Calculated properties

At the r2SCAN+rVV10 level, In8Te12S3 in C2/c shows a ΔH_f of -0.46 eV per atom.
At the r2SCAN+rVV10 level, Ag2HgGeTe2Se2 in C2 shows a bulk modulus B_0 of 33 GPa.
According to the study of doping limits (r2SCAN, against HSE06's band edges), K2CuTaS4 in Fddd has an n-type doping limit (E_CBM − E_F) of 0.92 eV, a p-type doping limit above the VBM of -0.08 eV and a doping limit (lesser of n-type and p-type) of -0.08 eV.
According to HSE06, Ag2Al2Te3S in C2 has a calculated direct band gap of 2.13 eV and a bandgap calculated with spin–orbit coupling (SOC) of 2.00 eV.
At the r²SCAN level, interstitial Co in IrN2 in P21/c (remark: may include the filling of a band, with the framework broken) shows a binding energy of a single interstitial Co atom of -5.90 eV.
According to r2SCAN+rVV10, Bi3SbSe6 in Cm has an atomic volume of 28.6 Å³/atom.
According to RPBE, the (110) surface of B2 HfCo in Pm-3m (slab: large) has a RPBE adsorption energy of C of 0.90 eV, a RPBE adsorption energy of O of -2.34 eV and a DFT-RPBE ΔΔE_ads(C − O) of 3.237 eV.
At the r²SCAN level, the (101) surface of TiNbIr2 in P4/mmm shows an E_surf of 2.62 J/m2.
According to r2SCAN+rVV10, dehydroxylated pyrophyllite (Al2Si4O11) has a theoretical density of 2.62 g/cm³, an energy relative to the most stable decomposition products of 56 meV atom⁻¹ and a cohesive energy E_c of 6.52 eV per atom.
At the r²SCAN level, antifluorite dicalcium germanide shows an atomic volume of 30.7 Å³/atom. Experimentally, Ca2Ge (P63mc) has a volume of 31.39 Å³/atom (diffraction).
At the r²SCAN level, a (013)-oriented LuBi3Cu4W8O32 surface in P-1 shows an ionisation energy of 5.50 eV.
According to r2SCAN+rVV10, the (100) facet of potassium vanadium telluride (KV2Te3) in P21/m has an E_surf of 0.44 J/m2.